Calculated properties

r²SCAN+rVV10 gives LiGe3N4 (Imm2) a modulus of rigidity of 72 GPa and a Young's modulus E of 179 GPa.
DFT-r2SCAN gives Ba1 Cd1 O4 Si1 (Ama2) an e33,max of 0.80 C/m², a piezoelectric charge coefficient d33 along the direction of its maximum of 14.4 pC/N, a g33,max of 118.5 mV m/N, a maximum shear piezoelectric coefficient of 37.8 pC/N, a dh of 5.4 pC/N and a largest squared coupling factor of the longitudinal thickness mode of 6.9 %.
DD-r²SCANH with spin-orbit coupling predicts that KCuS (Pnma) has a calculated band gap Eg of 3.9 eV.
In experiments on NiS (NiAs type, P63/mmc), the bulk modulus is 156 GPa (isothermal, powder XRD). DFT-PBEsol gives NiS (P213) an incompressibility of 90 GPa.
In the lab, HgIn2S4 (Fd-3m) shows a smallest direct gap of 1.75 eV (optical reflection). DFT-HSE06 gives spinel HgIn2S4 a calculated minimum direct band gap of 1.78 eV.
DFT-HSE06 predicts that Cu3 Po4 Ta1 (P3m1) has a calculated band gap Eg of 0.0 eV.
r²SCAN, harmonic predicts that N3 Ti2 Zn1 (R3m) has a min ω_opt(Γ) (r2SCAN, < 0 if imaginary) of 93 1/cm, a r2SCAN wavenumber of the highest optical mode at Γ excluding the non-analytical term of 743 1/cm, a r2SCAN minimum phonon frequency ω_min over cell-doubling modes (< 0 if imaginary) of 46 1/cm, a r²SCAN minimum phonon frequency (negative if imaginary, otherwise set to 0) of 0 1/cm, a maximum phonon wavenumber at the r2SCAN level of 744 1/cm and an average phonon frequency (r2SCAN) of 357 1/cm.
DFT-r2SCAN gives Bi3 Ir8 S2 Sb5 Se6 (P1) a calculated band gap Eg of 1.0 eV.
DFT-r2SCAN gives K4Mg3ZnAs4 (P-42m) a mean atomic volume of 26 Å3/atom.
r²SCAN+U predicts that Cu2 O4 Zn1 (I41/amd) has a lattice thermal conductivity along the a axis at 300 K from the Boltzmann transport equation with r2SCAN+U of 32.90 W/mK, a lattice contribution to the thermal conductivity along b at 300 K (Peierls–Boltzmann equation, r2SCAN with a Hubbard U correction) of 32.90 W/mK, a r²SCAN+U Boltzmann transport lattice thermal conductivity κ_lat along [001] at 300 K of 7.15 W/mK, a largest principal value of the r2SCAN+U BTE lattice thermal conductivity tensor at 300 K of 32.90 W/mK, a r2SCAN+U BTE phonon MFP at 50% thermal conductivity accumulation at 300 K of 50.3 nm and an average κL at 300 K without isotope scattering (r2SCAN+U, phonon BTE) of 25.35 W/mK.
DFT-r2SCAN gives Al1 Na1 Sb4 Sn2 (I-4) an E_f of -0.1 eV atom⁻¹.
DFT-r2SCAN predicts that Ga1 Pb2 Sb1 Se5 (Pnma) has an incompressibility of 18 GPa.
DFT-r2SCAN predicts that TlGaF6 (R-3) has an incompressibility of 32 GPa.
DFT-r2SCAN predicts that Ba3 Nb6 O26 Si4 (P31m) has a magnetization M of 0.0 μB per atom.
DFT-r2SCAN predicts that B1 N3 O7 P4 (Cc) has a ρ_calc of 2.72 g/cm^3, an energy above the lowest-energy combination of other phases of 16 meV/atom and a cohesive energy Ec of 5.35 eV atom⁻¹.
DFT-HSE06 predicts that LiBiSe2 (R-3m) has a calculated band gap Eg of 1.5 eV.